Calculated properties

With EAM (force field), we obtain for FePd2Pt [Pmmm] a volume of 14 Å^3/atom.
With DFT (LDA), we obtain for BeGeS3 [R3m] a volume of 18 Å^3/atom.
Calculations on ordered CdS0.5Se0.5 [R-3m] with DFT-PBEsol yield a volume of 21 Å^3/atom.
Calculations on WC-type VC (-2% isotropic strain within the (0001) plane) with WC yield a volume of 9 Å^3/atom. In the lab, unstrained VC (Fm-3m) shows a volume of 9.14 Å³/atom (diffraction).
Calculations on ordered Ga0.2Al0.8Sb [Imm2] with PET-MAD-S 1.6 (machine-learned potential) yield a volume of 29 Å^3/atom.
With r2SCAN+SOC, we obtain for Ba3P [P6_3/mcm] (P = 2 GPa) a volume of 48 Å^3/atom.
With DFT-PBE, we obtain for Sr2AlTaO6 [P4/mmm] (+1% isotropic strain within the (001) plane) a volume of 13 Å^3/atom.
With revPBE, we obtain for K2Ag2SeTe [P4mm] (+2.4% uniaxial strain along [001]) a volume of 31 Å^3/atom.
Calculations on Sb2SeTe2 [R3m] with PET-OMAD-S+D3(BJ) (machine-learned potential) yield a volume of 28 Å^3/atom. When Sb2SeTe2 (R-3m) is measured, the volume is 30.32 Å³/atom (302 K, diffraction).
Calculations on Ti3VO8 [Cm] (+2% isotropic strain within the (001) plane) with DFT-PBEsol yield a volume of 12 Å^3/atom.
Calculations on Zn2Ge3Sn3O8 [P4mm] with DFT (LDA) yield a volume of 15 Å^3/atom.
Calculations on ZrSnS2Se2 [Cm] (-2.4% isotropic strain within the (100) plane) with DFT (LDA) yield a volume of 23 Å^3/atom.